Simulation summary

The (110) surface of TaIr (space group P4/mmm) (10.1 Å film) was studied in mBEEF, where its work function Φ equals 4.76 eV. Within M05-2X, InAl4As2Sb3 (space group Cm) is found to have a median of the energy distribution of optical transitions of 6.438 eV. A Ni-for-Co substitution in Mn₂CoIn (space group F-43m) (1/8 substitution) was studied in MACE-MPA-0 (machine-learned potential), where its ΔE_sub equals -0.22 eV. Within OFR2, a S-for-O substitution (next to 4 Nd) in Nd₂Sn₂O₇ (space group Fd-3m) (1/28 substitution) is found to have a net spin magnetisation per cell of 24 μB and a maximum spin magnetic moment on a single atom of 2.282 μB. Zr₂PtNi (space group Pmn2₁) was studied in r2SCAN, where its Θ_D (elastic) equals 261.9 K. Fe₂Ga₂S₅ (space group P6₃/mmc) was studied in LDA (remark: not the ground state), where its magnetization M equals 0.83 μB per atom. K₄AgAu₃C₈ (space group Fmmm) was studied in rMS-RPBEl (remark: doubtful), where its directionally averaged hole effective mass (harmonic mean) equals 0.721 m₀. Within PBEsol, the (11-20) surface of BaInTeO6 (space group P312) (5.5 Å film) is found to have a surface energy per unit area of 0.87 J/m^2. Within r²SCAN-L, Bi₂O₂Te (space group I4/mmm) is found to have a calculated ε(lowest unoccupied) − ε(highest occupied) of 0.109 eV. RbCaCl₃ (space group R3c) was studied in DD-PBE0, where its calculated max. energy gap near E_F equals 8.570 eV and its calculated ε(lowest unoccupied) − ε(highest occupied) equals 8.570 eV. The (010) surface plane of Y₆Sb₅Se (space group C2/m) (12.8 Å thick) was studied in MACE-MPA-0 (machine-learned potential), where its surface energy per unit area equals 1.04 J/m^2. Within r2SCAN, ZrPdCuIn (space group F-43m) is found to have a volume per atom of 17.1 Å^3/atom. An Ag-for-Zn substitution in ordered Mg₀.₅Zn₀.₅Ni₂ (space group F-43m) (1/4 substitution) was studied in HSE06, where its ΔE_sub equals 0.49 eV. Experimentally, Sb2S3 (orthorhombic stibnite, Pnma) has a band gap of 1.7 eV (single crystal, optical absorption). Within mBJ, Sb2S3 (space group P21/c) is found to have a calculated max. energy gap near E_F of 2.060 eV and a calculated ε(lowest unoccupied) − ε(highest occupied) of 2.060 eV. Within LDA, the (100) surface plane of Ti₃Sn (space group I4/mmm) (6.0 Å thick) (remark: doubtful: it includes the strain energy of another functional's geometry) is found to have a surface energy per unit area of 1.92 J/m^2. Within OFR2, Ga substituting for Ti in L12 TiPd3 (space group Pm-3m) (1 in 8) (remark: doubtful) is found to have an average DOS within approximately ±0.4 eV of the Fermi level of 0.302 states/eV per atom.